Computed values

Crystal  Space group  Case  Functional  Remark  Result  measured
YSbO2F2  P-4m2  -  PBEsol  without LO-TO splitting  highest Γ-point phonon frequency 472 1/cm  -
anatase TiO2  I4_1/amd  sheared by +1.5% between the [100] and [001] axes  r²SCAN  -  computed E_g (direct) 2.866 eV  unstrained TiO2 (anatase, I41/amd): smallest direct gap 3.98 eV (experiment quoted from earlier work)
La3FeNiAu2  Cm  -  HSE06  not the ground state  electronic DOS in a window of about ±0.4 eV centered on the Fermi energy 0.608 states/eV per atom; spin polarization P close to the Fermi level -6.18 %; largest atomic spin magnetic moment 3.084 μB  -
Ca2Pd2Ru2SiGe3  C2  -  PET-OMat-S (machine-learned potential)  -  speed of sound (shear waves, polycrystal) 2.814 km s⁻¹; elastic-constant Debye temperature T_D 354.3 K  -
Ga5P4Sb  I-4m2  -  PET-OMAD-S (machine-learned potential)  -  single-crystal elastic constant C44 50.44 GPa; Voigt-Reuss-Hill Poisson ratio ν_VRH 0.270; theoretical Vickers hardness (H_v, empirical model) 5.839 GPa; longitudinal acoustic velocity (polycrystalline average) 5.181 km s⁻¹; speed of sound (shear waves, polycrystal) 2.908 km s⁻¹; elastic-constant Debye temperature T_D 346.1 K  -
Fr2CdH4  I4/mmm  sheared by +3.6% between the [001] and [110] axes  HSE06  -  mean nearest-neighbor separation 2.352 Å; distance from hydrogen to the closest atom in its first coordination shell 1.927 Å; longest H–neighbour distance in the first coordination sphere 2.242 Å  -
Ba2ScO3Cl  P4/nmm  -  MACE-MPA-0 (machine-learned potential)  -  ΔE_f -3.1 eV per atom  -
Zr2TiFe3  R-3m  -  LDA  doubtful: the result may owe much to the strain of another method's geometry  largest atomic spin magnetic moment 1.381 μB  -